{"formula": "C4H8N10O8", "sg": "P-1", "xc": "HSE06+D3(BJ)", "theoretical E_g [eV]": 3.7}
{"formula": "Ta4MoSi3", "sg": "I4/mcm", "xc": "DFT (r2SCAN)", "theoretical E_g [eV]": 0.0}
{"formula": "epsilon-iron monosilicide", "case": "P = 8 GPa", "lab value": "FeSi (cubic B20, P213) at ambient pressure: band gap 0.07 eV (single crystal, infrared reflectivity)", "xc": "PBE0", "theoretical E_g [eV]": 1.9}
{"formula": "MgCdPbHgSe4", "sg": "I-4", "case": "P = 4.5 GPa", "xc": "hybrid DFT (HSE06)", "theoretical E_g [eV]": 1.7}
{"formula": "Li2BaSnO4", "sg": "I-42m", "xc": "DD-r2SCANH", "theoretical E_g [eV]": 5.5}
{"formula": "Pt5NiGe3", "sg": "Amm2", "case": "P = 9 GPa", "xc": "DFT-PBEsol", "theoretical E_g [eV]": 0.0}
{"formula": "SnPb3S2SeTe", "sg": "I4mm", "xc": "hybrid DFT (HSE06)", "theoretical E_g [eV]": 0.2}
{"formula": "CsVCl6", "sg": "F-43m", "xc": "hybrid DFT (HSE06)", "theoretical E_g [eV]": 2.2}
{"formula": "orthorhombic SrCuO2", "case": "-3.6% [001] uniaxial strain, lateral dimensions fixed", "lab value": "SrCuO2 (Cmcm): optical gap 1.42 eV (roughly, for light polarised along the Cu–O chains, at 300 K, by optical absorption and photoreflectance, on a single crystal)", "xc": "hybrid DFT (HSE06)", "theoretical E_g [eV]": 0.0}
{"formula": "C2H7NS", "sg": "Cc", "xc": "evGW0@r2SCAN", "theoretical E_g [eV]": 6.4}
{"formula": "MoMnFeZn", "sg": "F-43m", "case": "under biaxial strain of -4.5% in the (001) plane", "xc": "vdW-DF2", "theoretical E_g [eV]": 0.0}
{"formula": "Hg2Cd2S3Se", "sg": "Pmm2", "xc": "CAM-B3LYP", "theoretical E_g [eV]": 3.5}